First-principles data

Formula & Space group & System & experiment & Functional & Remark & Result \\
\hline
hexagonal chromium(II) selenide & P6$_{3}$/mmc & - & volume 17.69 Å³/atom (diffraction) & PET-OMat-S (machine-learned potential) & - & volume 20 Å³/atom \\
cubic TiGe & F$\bar{4}$3m & - & - & r2SCAN & doubtful: the cell is unstable against strain in DFT & second-order elastic constant C$_{11}$ 58.15 GPa; second-order elastic constant C$_{12}$ 70.54 GPa; second-order elastic constant C$_{44}$ -4.96 GPa \\
monoclinic GeSi$_{3}$O$_{8}$ & C2 & +1% biaxial strain in the (001) plane & - & PBEsol & - & reciprocal of the direction-averaged inverse hole effective mass 2.262 m_e \\
tetragonal hafnium titanate & P$\bar{4}$m2 & - & HfTiO4 (orthorhombic alpha-PbO2 type, disordered, Pbcn): formation enthalpy -2034 kJ/mol (powder, 298 K, oxide-melt solution calorimetry with tabulated oxide enthalpies) & PBE & doubtful: it includes the strain energy of another functional's geometry & ΔE$_{f}$ -3.2 eV atom⁻¹ \\
body-centered cubic tantalum & - & - & plasma energy 7.2 eV (295 K, Drude fit) & PBEsol & - & electronic DOS in a window of about ±0.2 eV centered on the Fermi energy 1.352 states/eV per atom; mean Fermi speed 5.914 10⁵ m/s; Drude plasma energy ħω_p averaged over directions 8.795 eV; orientationally averaged ρλ figure of merit 4.250 10⁻¹⁶ Ω m² \\
monoclinic Si$_{2}$COS & Cc & -0.8% uniaxial strain along [010] & - & PBEsol & - & calculated minimum direct band gap 2.823 eV \\
AuCu3-type ScIn3 & Pm-3m & - & - & SevenNet-0 (machine-learned potential) & - & shear modulus (VRH average) 7.37 GPa; Hill-averaged Young's modulus 21.25 GPa; second-order elastic constant C$_{11}$ 68.54 GPa; second-order elastic constant C$_{12}$ 57.00 GPa; second-order elastic constant C$_{44}$ 8.69 GPa; Poisson's ratio ν$_{H}$ in the Hill approximation 0.442 \\
stannite copper cadmium tin selenide & - & +1% biaxial strain in the (001) plane & - & PBE & doubtful & average in-plane stress (tensile positive) 0.516 GPa \\
monoclinic MoWGeSi$_{3}$ & Cm & +3% biaxial strain in the (001) plane & - & PBE & - & electronic DOS in a window of about ±0.2 eV centered on the Fermi energy 0.184 states/eV per atom; strain energy per atom 33.97 meV per atom; average in-plane stress (tensile positive) 11.84 GPa \\
hexagonal bismuth bromide & P6$_{3}$22 & -3% biaxial strain in the (0001) plane & - & GLLB-SC & doubtful: the result may have an error that comes from the set-up or the analysis & electron band mass 0.64 m_e \\
tetragonal AgKTe & P4/nmm & +1% uniaxial strain along [100] & - & PET-MAD-S 1.6+D3(BJ) (machine-learned potential) & - & volume 29 Å³/atom \\
SnSSe & - & sheet, -1.5% uniaxial strain in its plane, at right angles to a shortest lattice vector & - & HSE06@PBE & - & calculated energy gap 1.5 eV \\
rock-salt tantalum carbide & Fm$\bar{3}$m & - & volume 11.04 Å³/atom (diffraction) & LDA & - & volume 11 Å³/atom \\
hexagonal Zn$_{5}$Y & P6/mmm & - & volume 17.00 Å³/atom (diffraction) & WC & - & volume 16 Å³/atom \\
tetragonal SnRuSr$_{2}$O$_{6}$ & I4/m & - & - & PBEsol & - & lattice parameter a 5.587 Å; c-axis lattice parameter 8.118 Å; volumetric mass density 6.436 g/cm^3; mean nearest-neighbor separation 2.108 Å \\
monoclinic ZnCd$_{3}$Se$_{4}$ & Pc & - & - & HSE06@PBE & - & calculated energy gap 1.5 eV \\